Formula	Symmetry	System	lab value	Functional	Remark	Result
tetragonal SnO2	No. 122	-	SnO2 (P42/mnm): optical gap 3.63 eV (powder, diffuse reflectance)	DFT-HSE06	-	calculated direct gap Eg,dir 4.015 eV
ZrTi2Mo3N6	P3m1	-	-	DFT-PBE	-	cell volume per atom 10 Å³ per atom
orthorhombic NiSi	No. 62	(001) biaxial strain, ε = +2.4%	-	GFN1-xTB (tight binding)	doubtful: it relaxed to a cell whose proportions differ from the given one's by over 8%	total energy per atom referenced to zero strain 5.998 meV per atom; half-trace of the in-plane stress tensor (compression negative) 2.768 GPa
monoclinic ordered Sn0.75Ge0.25Se	No. 6	-	-	HSE06@PBE	-	calculated direct gap Eg,dir 1.408 eV
rock-salt HgO	Fm-3m	-	HgO (Imm2): volume 16.13 Å³/atom (diffraction)	r2SCAN+D3(BJ)	-	cell volume per atom 14 Å³ per atom
tetragonal TiTaCo6	No. 123	under uniaxial strain of -1.5% in the [100] direction	-	EAM (force field)	-	total energy per atom referenced to zero strain 0.902 meV per atom; stress along the uniaxial loading direction (positive for tension) -1.512 GPa
monoclinic ordered HfTa1.5Nb0.5C3	No. 6	(001) biaxial strain, ε = -2%	-	MACE-MPA-0 (machine-learned potential)	-	cell volume per atom 11 Å³ per atom
rhombohedral LiNbO3	No. 161	-	C33 245 GPa (single crystal), C44 60 GPa (single crystal, constant field), Poisson's ratio 0.25, longitudinal speed of sound 7300 m/s (single crystal, quasi-longitudinal wave, about 5 deg from Z axis in Y-Z plane), transverse speed of sound 3600 m/s (single crystal, quasi-shear wave, about 5 deg from Z axis in Y-Z plane), Debye temperature 503 K (diffraction, niobium-rich crystal, X-ray Debye-Waller factor)	DFT-r2SCAN	-	c33 240.8 GPa; c44 59.28 GPa; Poisson's ratio (Hill) 0.258; polycrystalline P-wave velocity 6.666 km/s; transverse wave speed cT in a polycrystalline solid 3.807 km/s; Debye temperature ΘD from the average sound velocity 573.6 K